DFT results

Li2CoTiO4 (P-1); DFT (PBE); net magnetic moment μ 0.4 μ_B/atom
HfZrGe2O8 (Pmmm); DFT (PBE); theoretical density 6.526 g/cm^3; mean nearest-neighbor separation 1.989 Å; unit-cell edge length a 3.091 Å; b lattice parameter 6.661 Å; unit cell dimension c 6.710 Å; mean Ge-site bond distance (CN = 8) 2.267 Å
BaSrHfSnO6 (F-43m); DFT (PBEsol); theoretical density 7.386 g/cm^3; mean nearest-neighbor separation 2.225 Å; unit-cell edge length a 8.222 Å; mean Hf-site bond distance (CN = 6) 2.054 Å
Ba3Sr2Cr5O14 (P-3m1); r2SCAN meta-GGA; calculated band gap on the k-point mesh, which may exceed the true gap (0 if below 0.1 eV) 0.00 eV
Ru (Fm-3m); DFT-LDA; volume per atom 13 A^3/atom [experiment: Ru (P63/mmc): volume 13.57 Å³/atom (diffraction)]
CuPt-ordered Ga2PAs (R3m), +1% uniaxial strain along [11-20]; DFT (PBE); calculated band-gap energy 0.6 eV [experiment: unstrained Ga2PAs (alloy, F-43m): band gap 2.0 eV (300 K)]
YFe5 (P6/mmm); DFT (PBEsol); theoretical density 7.570 g/cm^3; mean nearest-neighbor separation 2.474 Å; unit-cell edge length a 4.900 Å; unit cell dimension c 3.884 Å; average Fe-site bond length (first coordination sphere) 2.418 Å [experiment: a = 4.87, c = 4.06 Å (diffraction)]
As, two-dimensional crystal; DFT (PBE); electron affinity (EA) 3.8 eV
rock-salt HgTe (Fm-3m); r2SCAN meta-GGA; B0 54 GPa [experiment: HgTe (F-43m): bulk modulus 47.59 GPa]
Pb2SnTiO6 (I4mm); r2SCAN meta-GGA; calculated band-gap energy 2.9 eV
ordered NiSe0.25Te0.75 (P4mm); DFT-LDA (remark: without LO-TO splitting); highest Γ-point phonon frequency 265 cm^-1
L12 LaPb3 (Pm-3m), -2% biaxial strain in the (001) plane; DFT (PBEsol); D(E) averaged from about 0.2 eV below to about 0.2 eV above EF 0.635 states/eV per atom; direction-averaged in-plane stress σip (positive for tension) -1.267 GPa
MnFe2Ni3 (Pmma), +1.5% [001] uniaxial strain; MEAM (force field); strain energy Es 1.503 meV/atom; uniaxial stress (tension positive) 2.780 GPa
Al; DFT-LDA; D(E) averaged from about 0.2 eV below to about 0.2 eV above EF 0.369 states/eV per atom; ⟨vF⟩ 15.12 10⁵ m/s; VRH shear modulus G 36.36 GPa; VRH-averaged elastic modulus E 95.26 GPa; elastic stiffness coefficient c11 128.9 GPa; elastic stiffness coefficient c12 60.89 GPa [experiment: shear modulus 25 GPa, Young's modulus 71 GPa (face-centered cubic), C11 105.6 GPa (single crystal, 298 K), C12 62.6 GPa (single crystal, 293 K, ultrasonic)]
Li4CuCoO4 (P2/m), -0.5% biaxial strain in the (001) plane; DFT (PBE); unit-cell edge length a 5.257 Å; b lattice parameter 2.798 Å; unit cell dimension c 6.695 Å; theoretical density 3.748 g/cm^3; mean nearest-neighbor separation 1.937 Å; min. Co–1NN distance 1.893 Å
MoVC2 (Pmma), +1% biaxial strain in the (010) plane; DFT (PBE); distance from V to its farthest first-shell neighbor 2.159 Å; strain along the (010) plane normal -0.615 %
zinc-blende BeSe (F-43m), -2% uniaxial strain along [110]; GW (G0W0 from PBEsol); calculated band-gap energy 3.4 eV [experiment: unstrained BeSe (F-43m): band gap 4.0 eV]
GaSb (P4/mmm); DFT (PBEsol); volume per atom 23 A^3/atom
Y12Ni6In (Im-3); DFT (PBE); net magnetic moment μ 0.0 μ_B/atom
Mn2PtZn (P4mm); DFT (PBE) (remark: not the ground state); theoretical density 10.86 g/cm^3; mean nearest-neighbor separation 2.641 Å; unit-cell edge length a 2.901 Å; unit cell dimension c 6.729 Å; mean Mn-site bond distance (CN = 14) 2.819 Å
GaScN2 (P3m1); DFT (PBEsol) (remark: without LO-TO splitting); highest Γ-point phonon frequency 617 cm^-1
Pb3ZnS4 (R-3m), 6 GPa; PBE+D3; volume per atom 22 A^3/atom
PHF2 (P212121), at 1.5 GPa; HSE06@PBE; calculated band-gap energy 3.9 eV
SrYZnTaO6 (F-43m); DFT (PBE); E_form -2.6 eV atom⁻¹